Computed values

## Zr$_2$PbBaO$_6$ (P4/mmm, no. 123)
HSE06 hybrid DFT results
calculated band gap: 4.6 eV

## zinc-blende ZnS (F-43m), +3% shear strain between [110] and [001]
MACE-MPA-0 (machine-learned potential) results
lowest optical phonon at the zone centre (negative if imaginary): 247.2 cm⁻¹

## CeSrO$_3$ (P3m1, no. 156)
DFT (PBEsol) results
hole mass (harmonic mean over directions): 2.970 m_e

## SnGe4Si7 (Cm)
SevenNet-0 (machine-learned potential) results
volume: 23 Å³ per atom

## MoTiN$_2$ (P-3m1, no. 164)
r2SCAN+rVV10 results
mean Fermi velocity: 3.984 10⁵ m/s

## wurtzite ZnTe (P6$_3$mc, no. 186)
AM05 results
calculated band gap: 1.3 eV
observed: ZnTe (P63mc): band gap = 2.3 eV (nanostructure, micro-photoluminescence of single nanowires at room temperature)

## NiCoSb$_6$ (C2/m, no. 12), +2% equibiaxial strain in (001)
DFT (PBE) results
volume: 25 Å³ per atom

## LiBPbO$_4$ (I-4, no. 82)
mBJ results
electron effective mass: 0.86 electron masses

## Ni$_{12}$CoFeMn$_2$ (Pmmm, no. 47)
PET-OMat-S (machine-learned potential) results
volume: 11 Å³ per atom

## HfPbO$_2$S (P4/mmm, no. 123), at 2.5 GPa
DFT (PBEsol) results
change in volume: -1.935 %

## SnSiGe2 (R3m), +0.8% uniaxial strain along [0001]
GFN1-xTB (tight binding) results
volume: 25 Å³ per atom

## VTiO$_4$ (P2$_1$/c, no. 14)
r2SCAN meta-GGA results
lattice constant a: 5.417 Å
lattice constant b: 4.534 Å
lattice constant c: 5.418 Å
density: 4.448 g/cm³
mean distance to the nearest neighbour: 1.917 Å
β of the conventional cell: 114.0 °

## Zr2TaNb2N5 (Imm2)
r2SCAN meta-GGA results
volume: 11 Å³ per atom

## 2H-WSe$_2$, at 0.5 GPa
PBE+D3(BJ) results
change in volume: -0.963 %

## Sc$_3$YLu$_2$O$_9$ (P3m1, no. 156), -1.5% equibiaxial strain in (0001)
r2SCAN meta-GGA results
lattice constant a: 3.451 Å
lattice constant c: 17.33 Å
density: 6.670 g/cm³
mean distance to the nearest neighbour: 2.156 Å
shortest distance from Y to its first shell of neighbours: 2.133 Å
longest distance from Y to its first shell of neighbours: 2.133 Å

## InAl$_5$Te$_3$Se$_3$, 2D form, in-plane ε$_{xx}$ = ε$_{yy}$ = +2%
HSE06@PBE results
remark: doubtful
electron affinity: 3.6 eV

## NbN (P-62m, no. 189)
PW91 results
density of states within about 0.2 eV of the Fermi level: 0.152 states/eV per atom

## Al$_4$Cu$_3$Ag$_3$La$_2$ (Amm2, no. 38), +1.6% axial strain along [010] at fixed cross-section
r2SCAN meta-GGA results
density of states within about 0.4 eV of the Fermi level: 0.426 states/eV per atom
energy relative to the unstrained cell: 2.125 meV/atom
uniaxial stress, positive in tension: 2.241 GPa

## δ′-Ti2N (I41/amd), at 2.5 GPa
DFT (PBEsol) results
lattice constant a: 4.093 Å
lattice constant c: 8.725 Å
density: 4.986 g/cm³
mean distance to the nearest neighbour: 2.026 Å
shortest distance from Ti to its first shell of neighbours: 2.026 Å
longest distance from Ti to its first shell of neighbours: 2.053 Å
observed: Ti2N (P42/mnm) at ambient pressure: density = 4.913 g/cm³ (X-ray density); Ti2N (tetragonal ordered, I41/amd) at ambient pressure: a = 4.226, c = 8.452 Å (annealed at 800 K)

## SnMgO$_2$ (P4mm, no. 99), at 2 GPa
HSE06 hybrid DFT results
calculated band gap: 1.9 eV

## AlB$_3$N$_2$As$_2$ (Pmm2, no. 25)
rev-vdW-DF2 results
remark: doubtful
hole mass (harmonic mean over directions): 0.289 m_e

## BaTiO2S (P4/mmm), at 7.5 GPa
GW (G0W0 from PBE) results
calculated band gap: 1.5 eV

## InCuNi (P3m1, no. 156)
SevenNet-0 (machine-learned potential) results
lowest optical phonon at the zone centre (negative if imaginary): 54.58 cm⁻¹

## Hf2TiSe6 (P-3m1)
PBE+D3(BJ) results
formation energy: -1.2 eV per atom